Calculated properties

V2Rh3 (Immm), at 12 GPa; DFT-PBEsol (remark: without LO-TO splitting); ω_max(Γ): 280 cm⁻¹
Mg2CdZnTe4 (P-4m2), +3% equibiaxial strain in (110), other strain components zero; DFT-PBEsol (remark: without LO-TO splitting); ω_max(Γ): 270 cm⁻¹
BaRhInSn (R3m); DFT-PBEsol (remark: without LO-TO splitting); ω_max(Γ): 168 cm⁻¹
TiHfCr4 (F-43m); MACE-MPA-0 (machine-learned potential) (remark: without LO-TO splitting); ω_max(Γ): 336 cm⁻¹
Y2Sc2CSn2 (I4/mmm); DFT-PBEsol (remark: without LO-TO splitting); ω_max(Γ): 502 cm⁻¹
TiNbNi2Zn2 (P-3m1); DFT-PBEsol (remark: without LO-TO splitting); ω_max(Γ): 319 cm⁻¹
PbB2ZrS3O3 (P1); DFT-r2SCAN (remark: without LO-TO splitting); ω_max(Γ): 1268 cm⁻¹
MoZn2Al (P4/mmm), applied [100]–[001] shear of +4.5%; DFT (LDA) (remark: without LO-TO splitting); ω_max(Γ): 349 cm⁻¹
MgFeNi2C (P4/mmm), uniaxial ε_[100] = -1.5%, ε_⊥ = 0; MACE-MPA-0 (machine-learned potential) (remark: without LO-TO splitting); ω_max(Γ): 540 cm⁻¹
KTlGeCl6 (F-43m), on the lattice of CsKGeCl6; DFT-HSE06 (remark: without LO-TO splitting); ω_max(Γ): 312 cm⁻¹
BaGa (R-3m); DFT (LDA) (remark: without LO-TO splitting); ω_max(Γ): 223 cm⁻¹
Rh2AgIn (P4/mmm); DFT-PBEsol (remark: without LO-TO splitting); ω_max(Γ): 204 cm⁻¹
Sc2Ru2Al (Immm), +1.6% equibiaxial strain in (001), other strain components zero; DFT-PBEsol (remark: without LO-TO splitting); ω_max(Γ): 344 cm⁻¹
HfAuAl (P6_3/mmc); SevenNet-l3i5 (machine-learned potential) (remark: without LO-TO splitting); ω_max(Γ): 298 cm⁻¹
WFe2Ni (P4/mmm); DFT-r2SCAN (remark: without LO-TO splitting); ω_max(Γ): 278 cm⁻¹
La2PdZnAs2O2 (P-4m2), uniaxial ε_[100] = +1.6%, ε_⊥ = 0; DFT-PBEsol (remark: without LO-TO splitting); ω_max(Γ): 410 cm⁻¹
MgSr2Zn (Fm-3m); HISS (remark: without LO-TO splitting); ω_max(Γ): 165 cm⁻¹
MoAu5 (Cmmm); DFT-r2SCAN (remark: not the ground state; without LO-TO splitting); ω_max(Γ): 166 cm⁻¹
β-As2Te3 (R-3m), biaxial ε_∥ = -0.8%, (0001) plane; DFT (LDA) (remark: without LO-TO splitting); ω_max(Γ): 202 cm⁻¹; vs measured: unstrained As2Te3 (R-3m): highest zone-centre phonon = 198.3 cm⁻¹ (powder, 295 K, Raman scattering)
LiInSe2 (I-42d), on the lattice of LiGaSe2; DFT-r2SCAN (remark: without LO-TO splitting); ω_max(Γ): 419 cm⁻¹
SnGeSi6 (P-42m), biaxial ε_∥ = +1.2%, (001) plane; PET-OMAD-S (machine-learned potential) (remark: without LO-TO splitting); ω_max(Γ): 459 cm⁻¹
V4CrFe (P4/mmm); HSEsol (remark: without LO-TO splitting); ω_max(Γ): 381 cm⁻¹
B4N2PAs (P3m1), at 12 gigapascals; GFN1-xTB (tight binding) (remark: without LO-TO splitting); ω_max(Γ): 1027 cm⁻¹
SnPtS2Te2 (P2/m), uniaxial [100] strain of -2.4%; rVV10 (remark: doubtful: it relaxed to a cell whose proportions differ from the given one's by over 8%; without LO-TO splitting); ω_max(Γ): 274 cm⁻¹
Ga2Al3As2Sb3 (R3m), at 1.5 gigapascals; PET-OMAD-S+D3(BJ) (machine-learned potential) (remark: without LO-TO splitting); ω_max(Γ): 354 cm⁻¹
Zr3In3Al2 (P-62m); DFT-PBEsol (remark: without LO-TO splitting); ω_max(Γ): 300 cm⁻¹
TaNb5Co2 (I4/mmm); PET-OMat-S (machine-learned potential) (remark: without LO-TO splitting); ω_max(Γ): 222 cm⁻¹
Pb4Mg2S3Se3 (C2/m), lattice parameters set to Pb4Cd2S3Se3 values; DFT-PBEsol (remark: without LO-TO splitting); ω_max(Γ): 231 cm⁻¹
Cu2Ga2STe3 (C2), biaxial ε_∥ = -1%, (001) plane; PET-MAD-S 1.6 (machine-learned potential) (remark: without LO-TO splitting); ω_max(Γ): 300 cm⁻¹
ramsdellite-type TiO2, at 10 gigapascals; DFT-PBEsol (remark: without LO-TO splitting); ω_max(Γ): 902 cm⁻¹; vs measured: TiO2 (rutile, P42/mnm) at ambient pressure: highest zone-centre phonon = 826 cm⁻¹ (single crystal, B2g mode)
GeSb4STe6 (P-3m1); rVV10 (remark: without LO-TO splitting); ω_max(Γ): 197 cm⁻¹
Ba2LaNbO6 (C2/m), uniaxial [100] strain of +1%; LC-ωPBE (remark: without LO-TO splitting); ω_max(Γ): 804 cm⁻¹